DFT results

With QSGW with the vertex, we obtain for 2H-WSe2 [P63/mmc] (on the r2SCAN+rVV10 structure) a calculated least direct gap of 1.85 eV. Experiment gives it a smallest direct gap of 1.71 eV (2H, 77 K, A exciton transition energy, exciton binding not added).

With rVV10, we obtain for K$_{2}$CuNbS$_{4}$ [Fddd, no. 70] a calculated least direct gap of 2.08 eV.

With HSE06+D3, we obtain for calcium tantalum oxynitride [Pmc2$_{1}$, no. 26] a calculated least direct gap of 2.66 eV. Experimentally, CaTaO2N (perovskite, Pnma) has a band gap of 2.4 eV.

With r²SCAN0, we obtain for Ca10Ge16B6O51 [Pba2] a calculated least direct gap of 6.40 eV.

Calculations on crednerite CuMnO$_{2}$ with r²SCAN+D4 yield a calculated least direct gap of 1.14 eV.

Calculations on BaCu$_{2}$GeS$_{4}$ [P3$_{1}$21, no. 152] (at the r²SCAN equilibrium geometry) with DD-r²SCANH with spin-orbit coupling yield a calculated least direct gap of 2.49 eV. Experiment gives it a band gap of 2.47 eV (powder).

Calculations on Cs2TeI6 [Fm-3m] (on the r2SCAN+rVV10 structure) with DD-RSH-CAM with spin-orbit coupling yield a calculated least direct gap of 2.39 eV.

Calculations on stephanite (Ag$_{5}$SbS$_{4}$) (at the r²SCAN equilibrium geometry) with an optimally tuned hybrid with spin-orbit coupling yield a calculated least direct gap of 1.60 eV. When Ag5SbS4 (Cmc21) is measured, the band gap is 1.62 eV (stephanite, powder, diffuse reflectance spectroscopy).

With PBE0, we obtain for rhombohedral cesium germanium iodide a calculated least direct gap of 2.05 eV. Measurements on CsGeI3 (R3m) find a band gap of 1.6 eV.

With evGW0, we obtain for alpha-MoO3 [Pnma] (on the r2SCAN+rVV10 structure) a calculated least direct gap of 4.86 eV. In experiments on MoO3 (orthorhombic alpha-MoO3, Pnma), the smallest direct gap is 3.2 eV (nanostructure, diffuse reflectance spectroscopy).

Calculations on Cd$_{12}$Ge$_{17}$B$_{8}$O$_{58}$ [P$\bar{4}$, no. 81] with HSE yield a calculated least direct gap of 4.04 eV.

Calculations on rock-salt lead telluride [Fm$\bar{3}$m, no. 225] (cell and ions relaxed in r2SCAN+rVV10) with r²SCAN with spin-orbit coupling yield a calculated least direct gap of 0.10 eV. When it is measured, the smallest direct gap is 0.32 eV (rocksalt, 300 K, direct).

With B3LYP, we obtain for Pb7Bi4Se13 [C2/m] (on the r2SCAN+rVV10 structure) a calculated least direct gap of 1.41 eV. When it is measured, the band gap is 0.29 eV (monoclinic).

With B3LYP, we obtain for osmium diantimonide [Pnnm, no. 58] a calculated least direct gap of 1.80 eV.

Calculations on Hg3AsS4Cl [P63mc] with r²SCAN+rVV10, corrected for spin-orbit coupling yield a calculated least direct gap of 2.09 eV.

With HISS, we obtain for Rb$_{3}$Ta$_{2}$AsS$_{11}$ [Cc, no. 9] (cell and ions relaxed in r2SCAN+rVV10) a calculated least direct gap of 3.27 eV. Experimentally, it has an optical gap of 2.21 eV (powder, electronic absorption spectroscopy).

With r²SCAN+rVV10, we obtain for Tl2TeBr6 [P4/mnc] a calculated least direct gap of 2.41 eV. Measurements on Tl2TeBr6 (P4/mnc) find an optical gap of 2.06 eV (optical).

Calculations on Rb$_{3}$Sb$_{2}$Br$_{9}$ [P$\bar{3}$m1, no. 164] (cell and ions relaxed in r2SCAN+rVV10) with r²SCANh yield a calculated least direct gap of 2.42 eV. As measured, Rb3Sb2Br9 (P-3m1) has an optical gap of 2.48 eV.

Calculations on zircon-type ZrSiO$_{4}$ with r²SCAN0 yield a calculated least direct gap of 8.02 eV.

Calculations on Cs$_{2}$Hg$_{3}$I$_{8}$ [Cm, no. 8] (cell and ions relaxed in r2SCAN+rVV10) with DD-RSH-CAM with spin-orbit coupling yield a calculated least direct gap of 3.33 eV.

Calculations on ZnBr2 [I41/acd] with optB88-vdW yield a calculated least direct gap of 2.89 eV.

With MS2, we obtain for thorium oxyselenide [P4/nmm, no. 129] a calculated least direct gap of 0.94 eV. In the lab, it shows a band gap of 1.65 eV (single crystal, single-crystal optical absorption).

Calculations on matlockite-type lead fluorobromide with r²SCAN0 yield a calculated least direct gap of 4.47 eV.

With HISS, we obtain for PbCuAsS$_{3}$ [Pmn2$_{1}$, no. 31] (at the r²SCAN equilibrium geometry) a calculated least direct gap of 2.02 eV. Experimentally, it has a band gap of 1.31 eV (orthorhombic).

With PBE0, we obtain for Sr(N3)2 [Fddd] a calculated least direct gap of 5.75 eV.

Calculations on RbInS2 [C2/c] with PBE0 yield a calculated least direct gap of 3.91 eV.

Calculations on β-Ge3N4 [P63/m] with r²SCANh yield a calculated least direct gap of 3.59 eV.

With vdW-DF-cx, we obtain for beryllium carbide [Fm$\bar{3}$m, no. 225] a calculated least direct gap of 4.18 eV.

Calculations on Pb2NbO2(SeO3)2Cl [P21] with PBE+D3 (remark: D3 may have made this false) yield a calculated least direct gap of 2.47 eV.

With B3LYP, we obtain for SmBiW$_{2}$O$_{9}$ [Pnma, no. 62] (at the r²SCAN equilibrium geometry) (remark: 4f levels left out) a calculated least direct gap of 4.90 eV.

With QSGW with the vertex, we obtain for trigonal magnesium antimonide (cell and ions relaxed in r2SCAN+rVV10) a calculated least direct gap of 2.08 eV.

With HSE, we obtain for 2H-gallium(II) sulfide a calculated least direct gap of 3.05 eV. When GaS (P63/mmc) is measured, the smallest direct gap is 3.1 eV (hexagonal layered).